Simulation summary

## BaSi (Cmcm, no. 63)
PBEsol results
density of states within about 0.2 eV of the Fermi level: 0.336 states/eV per atom
Drude plasma energy (mean over directions): 2.012 eV
resistivity times mean free path, ρλ (mean over directions): 50.36 10⁻¹⁶ Ω m²

## rutile-type OsO<sub>2</sub>
revPBE results
density of states within about 0.2 eV of the Fermi level: 0.462 states/eV per atom

## C15 ZrMo2 (Fd-3m)
PBEsol results
density of states within about 0.2 eV of the Fermi level: 0.531 states/eV per atom
Drude plasma energy (mean over directions): 5.129 eV
resistivity times mean free path, ρλ (mean over directions): 11.40 10⁻¹⁶ Ω m²

## Pt<sub>7</sub>Cu (Fm-3m, no. 225)
PBE results
density of states within about 0.2 eV of the Fermi level: 1.264 states/eV per atom

## VSe (P6<sub>3</sub>/mmc, no. 194), constrained to the NiSe lattice
PBE results
density of states within about 0.2 eV of the Fermi level: 0.992 states/eV per atom
mean Fermi velocity: 2.939 10⁵ m/s
spin polarisation near the Fermi level: 35.95 %
largest spin moment on one atom: 1.414 μB

## Al<sub>3</sub>N<sub>2</sub>P (P3m1, no. 156)
r2SCAN+D3(BJ) results
density of states within about 0.2 eV of the Fermi level: 0.101 states/eV per atom
Drude plasma energy (mean over directions): 2.286 eV
Drude plasma energy (in the basal plane): 2.459 eV
Drude plasma energy (along c): 1.890 eV
resistivity times mean free path, ρλ (mean over directions): 48.84 10⁻¹⁶ Ω m²
resistivity times mean free path, ρλ (in the basal plane): 41.25 10⁻¹⁶ Ω m²

## HfWMoC<sub>2</sub> (R3m, no. 160)
PBEsol results
density of states within about 0.2 eV of the Fermi level: 0.668 states/eV per atom
Drude plasma energy (mean over directions): 4.820 eV
Drude plasma energy (in the basal plane): 4.720 eV
Drude plasma energy (along c): 5.014 eV
resistivity times mean free path, ρλ (mean over directions): 8.963 10⁻¹⁶ Ω m²
resistivity times mean free path, ρλ (in the basal plane): 9.116 10⁻¹⁶ Ω m²

## Mo, 15 GPa
r²SCAN results
density of states within about 0.2 eV of the Fermi level: 0.556 states/eV per atom
mean Fermi velocity: 8.657 10⁵ m/s
Drude plasma energy (mean over directions): 9.223 eV
resistivity times mean free path, ρλ (mean over directions): 5.805 10⁻¹⁶ Ω m²
experiment: Mo (Im-3m): product of resistivity and mean free path = 6.2 10⁻¹⁶ Ω m² (film, 295 K, by Fuchs' model, Fuchs-Sondheimer fit of resistivity against thickness); Mo (Im-3m) at ambient pressure: plasma energy = 7.46 eV (by Drude fit to optical constants)